Calculated properties

Calculations on tetragonal HfCoNiSi2 (P4/nmm) with r²SCAN yield a lattice constant a of 3.708 Å, a c lattice constant of 9.578 Å, a theoretical density of 8.882 g cm⁻³, an average nearest-neighbour interatomic distance of 2.356 Å and a separation of the closest pair of atoms of 2.225 Å. Calculations on a substitutional iron impurity at the nickel site (next to 1 Ge, 6 Ni and 6 Si) in rhombohedral ordered NiGe0.25Si0.75 (R3) (6.25% Fe doping) with r²SCAN yield a lattice constant a of 6.351 Å, a c lattice constant of 7.867 Å, a mean distance between the dopant and its 13 nearest neighbours of 2.574 Å and a ΔV/V (per-atom volumes) of -0.766 %. With PBE+D3(BJ), we obtain for trigonal ordered MoSe1.5Te0.5 (P3m1) a lattice constant a of 3.331 Å and a c lattice constant of 25.92 Å. Calculations on MgV2O6 (C2/m) with GGA-PBE yield a lattice constant a of 10.11 Å, a b of 3.472 Å and a c lattice constant of 7.092 Å. With r²SCAN, we obtain for TaNbC2 (R-3m) a lattice constant a of 3.164 Å, a c lattice constant of 31.00 Å, a theoretical density of 11.04 g cm⁻³, an average nearest-neighbour interatomic distance of 2.230 Å and a separation of the closest pair of atoms of 2.221 Å. With GGA-PBEsol, we obtain for LuLa (P-6m2) a lattice constant a of 3.543 Å, a c lattice constant of 5.715 Å, a theoretical density of 8.389 g cm⁻³, an average nearest-neighbour interatomic distance of 3.514 Å and a separation of the closest pair of atoms of 3.514 Å. With GGA-PBEsol, we obtain for a substitutional aluminum impurity at the silicon site (next to 2 Si, 3 Ti and 4 Zr) in orthorhombic ordered Zr0.5Ti0.5Si (Pmc21) (1 of 16 replaced) a lattice constant a of 3.707 Å, a b of 5.152 Å, a c lattice constant of 6.755 Å, a mean distance between the dopant and its 9 nearest neighbours of 2.676 Å and a ΔV/V (per-atom volumes) of 0.761 %. Calculations on orthorhombic SnWO5 (Pmc21) with GGA-PBE yield a lattice constant a of 3.770 Å, a b of 6.204 Å, a c lattice constant of 10.84 Å, a theoretical density of 5.010 g cm⁻³, an average nearest-neighbour interatomic distance of 1.886 Å and a mean separation ⟨d⟩ between tin and its 5 closest neighbors of 2.044 Å. Calculations on a substitutional tellurium impurity at the arsenic site (site 4 of 4) in monoclinic GaAl4As4Sb (Cm) (1 of 12 replaced) with GGA-PBE yield a lattice constant a of 7.229 Å, a b of 4.163 Å, a c lattice constant of 17.10 Å, a mean distance between the dopant and its 4 nearest neighbours of 2.749 Å and a ΔV/V (per-atom volumes) of 2.462 %. In experiments on KNiF3 (Pm-3m), a = 4.013 Å (perovskite, cubic perovskite cell). Calculations on cubic perovskite KNiF3 with GGA-PBE yield a lattice constant a of 4.055 Å. With LDA, we obtain for a substitutional tellurium impurity at the selenium site in trigonal Mg3S2Se (P-3m1) (1 of 4 replaced) a lattice constant a of 3.725 Å, a c lattice constant of 9.116 Å, a mean distance between the dopant and its 6 nearest neighbours of 2.764 Å and a ΔV/V (per-atom volumes) of 2.540 %. With PBE+D3(BJ), we obtain for tetragonal RuPd4AlI2 (I4/mmm) a lattice constant a of 3.904 Å, a c lattice constant of 20.61 Å, a theoretical density of 8.536 g cm⁻³, an average nearest-neighbour interatomic distance of 2.707 Å and an average layer-to-layer distance of 10.31 Å. Calculations on a substitutional aluminum impurity at the germanium site in rhombohedral BaGeF6 (R-3m) (+1.6% biaxial strain in the (0001) plane, 1/4 doping) with GGA-PBE yield a lattice constant a of 7.617 Å, a c lattice constant of 7.165 Å, a mean distance between the dopant and its 6 nearest neighbours of 1.833 Å and a ΔV/V (per-atom volumes) of 0.015 %. With GGA-PBEsol, we obtain for tetragonal MnCoAl2 (P4/mmm) a lattice constant a of 2.795 Å, a c lattice constant of 6.105 Å, a theoretical density of 5.842 g cm⁻³, an average nearest-neighbour interatomic distance of 2.468 Å and a separation of the closest pair of atoms of 2.438 Å. Calculations on Al substituting for In in CdIn2O4 (I41/amd) (1 in 8) with GGA-PBE yield a lattice constant a of 6.524 Å, a c lattice constant of 9.213 Å, a mean distance between the dopant and its 6 nearest neighbours of 1.991 Å and a ΔV/V (per-atom volumes) of -3.474 %. Calculations on a substitutional molybdenum impurity at the titanium site in rhombohedral TiCoNiSi3 (R3m) (at a (0001) biaxial strain of -1% (ordered structure's axes), site fraction 1/4) with GGA-PBE yield a lattice constant a of 3.802 Å, a c lattice constant of 19.63 Å, a mean distance between the dopant and its 10 nearest neighbours of 2.597 Å and a ΔV/V (per-atom volumes) of -0.418 %. As measured, CoGe (P213) has a = 4.631 Å (B20 (FeSi type), X-ray powder diffraction). With GGA-PBEsol, we obtain for B20 CoGe (P213) a lattice constant a of 4.566 Å. Calculations on Cr substituting for Ta in TaWS2Se2 (P3m1) (1 in 4) with PBE+D3(BJ) yield a lattice constant a of 3.266 Å, a c lattice constant of 12.35 Å, a mean distance between the dopant and its 6 nearest neighbours of 2.429 Å and a ΔV/V (per-atom volumes) of -1.614 %. In experiments on SnF4 (I4/mmm), a = 4.048, c = 7.93 Å (SnF4 type) and the density is 4.78 g/cm³ (tetragonal). Calculations on tetragonal SnF4 (I4/mmm) with PBE+D3(BJ) yield a lattice constant a of 4.141 Å, a c lattice constant of 8.051 Å, a theoretical density of 4.684 g cm⁻³, an average nearest-neighbour interatomic distance of 1.974 Å and a mean separation ⟨d⟩ between tin and its 6 closest neighbors of 2.017 Å. With GGA-PBEsol, we obtain for orthorhombic Ga2BAsSb2 (Imm2) a lattice constant a of 3.958 Å, a b of 12.06 Å, a c lattice constant of 5.724 Å, a theoretical density of 5.698 g cm⁻³, an average nearest-neighbour interatomic distance of 2.327 Å and a separation of the closest pair of atoms of 2.256 Å. Calculations on a (001) film of MnTe2 (film thickness ~8 Å) with GGA-PBE yield a lattice constant a of 7.720 Å, a b of 7.720 Å, an average nearest-neighbour interatomic distance of 2.639 Å and a geometric thickness (center to center of the outermost atoms) of 5.493 Å. Measurements on CaMg2Bi2 (P-3m1) find a = 4.724, c = 7.651 Å (173 K, diffraction) and a density of 5.8 g/cm³ (Al2CaSi2 type, direct density measurement). With GGA-PBE, we obtain for trigonal CaMg2Bi2 (P-3m1) a lattice constant a of 4.790 Å, a c lattice constant of 7.721 Å, a theoretical density of 5.484 g cm⁻³, an average nearest-neighbour interatomic distance of 3.024 Å and a separation of the closest pair of atoms of 2.949 Å. Calculations on trigonal Ga5AlN6 (P31m) with GGA-PBEsol yield a lattice constant a of 5.488 Å, a c lattice constant of 5.156 Å, a theoretical density of 5.675 g cm⁻³, an average nearest-neighbour interatomic distance of 1.922 Å and a separation of the closest pair of atoms of 1.893 Å. Calculations on trigonal ZnSiN2 (P3m1) with GGA-PBEsol yield a lattice constant a of 3.044 Å, a c lattice constant of 5.210 Å, a theoretical density of 4.826 g cm⁻³, an average nearest-neighbour interatomic distance of 1.781 Å and a separation of the closest pair of atoms of 1.654 Å. Calculations on monoclinic In2AlGaN4 (Pm) with LDA yield a lattice constant a of 5.375 Å, a b of 3.290 Å and a c lattice constant of 5.757 Å. With PBE+D3(BJ), we obtain for hexagonal ordered AlSe0.5S0.5 (P-6m2) a lattice constant a of 3.637 Å and a c lattice constant of 16.04 Å. With GGA-PBEsol, we obtain for a substitutional magnesium impurity at the gallium site in monoclinic GaAl3P3As (Cm) (at a (001) biaxial strain of -1% (ordered structure's axes), site fraction 1/4) a lattice constant a of 12.80 Å, a b of 3.861 Å, a c lattice constant of 6.841 Å, a mean distance between the dopant and its 4 nearest neighbours of 2.491 Å and a ΔV/V (per-atom volumes) of 0.742 %. Calculations on trigonal Au3Mg2 (P-3m1) with GGA-PBEsol yield a lattice constant a of 4.491 Å, a c lattice constant of 5.607 Å, a theoretical density of 10.84 g cm⁻³, an average nearest-neighbour interatomic distance of 2.726 Å and a separation of the closest pair of atoms of 2.708 Å. Calculations on a substitutional nitrogen impurity at the oxygen site (next to 1 W) in tetragonal ordered Mo0.5W0.5O3 (P4mm) (1 of 24 replaced) with GGA-PBE yield a lattice constant a of 5.329 Å, a c lattice constant of 4.080 Å, an average nearest-neighbor distance at the doped site of 1.796 Å and a ΔV/V (per-atom volumes) of -0.081 %. Calculations on monoclinic ordered Sn0.5Si2.5N4 (Pm) with r²SCAN yield a lattice constant a of 7.716 Å, a b of 2.985 Å and a c lattice constant of 7.855 Å. In the lab, ZnS (R3m) shows a = 3.82, c = 28.08 Å (9R, hexagonal axes). Calculations on 9R-ZnS with GGA-PBE yield a lattice constant a of 3.843 Å and a c lattice constant of 28.32 Å. With GGA-PBEsol, we obtain for monoclinic ordered Cd0.5Hg0.5Te (Cm) a lattice constant a of 15.24 Å, a b of 4.602 Å, a c lattice constant of 7.955 Å, a theoretical density of 6.869 g cm⁻³, an average nearest-neighbour interatomic distance of 2.812 Å and a β (conventional cell) of 100.1 deg.